{"compound": "rock-salt ScN", "space_group": "Fm-3m", "system": "+1% biaxial strain in the (001) plane", "method": "DFT (PBE)", "remark": "without LO-TO splitting", "highest optical phonon frequency at Γ [cm-1]": 302, "measured": "ScN (Fm-3m): highest zone-centre phonon 340.7 cm⁻¹ (film, spectroscopic ellipsometry)"}
{"compound": "copper aluminium ditelluride", "space_group": "Amm2", "method": "AM05", "remark": "doubtful: it includes the strain energy of another functional's geometry", "ΔE_f [eV atom⁻¹]": -0.03}
{"compound": "Ti2PtPdSi4", "space_group": "Pm", "system": "under uniaxial strain of +1% in the [010] direction", "method": "r2SCAN meta-GGA", "theoretical VBM–CBM gap [eV]": 0.00}
{"compound": "cubic lead(II) titanate", "system": "optimization started from an orthorhombic Pmmm cell", "method": "DFT-LDA", "theoretical E_g^dir [eV]": 1.557}